As measured, Sb2S3 (Pnma) has a band gap of 1.7 eV (orthorhombic stibnite, single crystal, optical absorption).
Q: What does HSEsol give for Sb2S3 in Pnma?
A: The theoretical maximum bandgap in the neighbourhood of the Fermi energy is 1.663 eV and the theoretical energy gap between occupied and unoccupied states is 1.663 eV.

Task: estimate the DFT (LDA) result for a (110) film of PtNi2 (about 8 Å thick ({100} on the underlying cubic axes)).
Answer: near-Fermi-level density of states (DOS, window half-width ≈ 0.2 eV) 1.786 states/eV per atom, spin polarization near the Fermi level -56.32 % and maximum spin magnetic moment on a single atom 0.675 μB

Q: What does r2SCAN+D3(BJ) give for a neutral Te-on-Se antisite in Ga4Te3Se in P3m1 (32-atom cell, from the pure elements)?
A: The ΔEf is 0.35 eV.

Q: What does HSE06@PBE give for a (010)-oriented Al6As5P surface in Cm, #8 (slab thickness = 6.0 Å)?
A: The theoretical lowest direct bandgap is 1.070 eV.